Calculated properties

Hg2MgS2Se (I-4m2, No. 119) / DFT (PBEsol) (remark: without LO-TO splitting) / top optical phonon: 341 cm-1
α-quartz SiO2 (P3221) / PET-OMAD-S+D3(BJ) (machine-learned potential) (remark: without LO-TO splitting) / top optical phonon: 1119 cm-1; vs observed: highest zone-centre phonon = 1157 cm⁻¹ (1.5 K, infrared reflectivity fit)
As4Ga5Sb (I-4m2, No. 119) / GFN1-xTB (tight binding) (remark: without LO-TO splitting) / top optical phonon: 241 cm-1
TeSe (P4/mmm), -0.75% uniaxial strain along [110] / PET-OMAD-S (machine-learned potential) (remark: without LO-TO splitting) / top optical phonon: 142 cm-1
InSbS3, sheet / MACE-MPA-0 (machine-learned potential) (remark: without LO-TO splitting) / top optical phonon: 329 cm-1
Cl2CsNa (R-3m, No. 166) / PET-OMAD-S (machine-learned potential) (remark: without LO-TO splitting) / top optical phonon: 158 cm-1
3C-SiC (F-43m), -1% uniaxial strain along [001] / Tersoff (force field) (remark: without LO-TO splitting) / top optical phonon: 1010 cm-1; vs observed: unstrained SiC (3C (zinc blende), F-43m): highest zone-centre phonon = 797.5 cm⁻¹ (292 K, FTIR reflectance)
CaO6Ru2Sr (I-42m, No. 121) / MACE-MPA-0 (machine-learned potential) (remark: without LO-TO splitting) / top optical phonon: 620 cm-1
barium zirconium trisulfide (BaZrS3) (P63/mmc, No. 194) / PET-OMat-S (machine-learned potential) (remark: without LO-TO splitting) / top optical phonon: 354 cm-1
Pb2HfTiO6 (P4/mmm) / r2SCAN+rVV10 (remark: without LO-TO splitting) / top optical phonon: 777 cm-1
dipotassium telluride (K2Te) (Fm-3m, No. 225) / WC (remark: without LO-TO splitting) / top optical phonon: 110 cm-1
B2 RuSc (Pm-3m, No. 221) / DFT-LDA (remark: without LO-TO splitting) / top optical phonon: 226 cm-1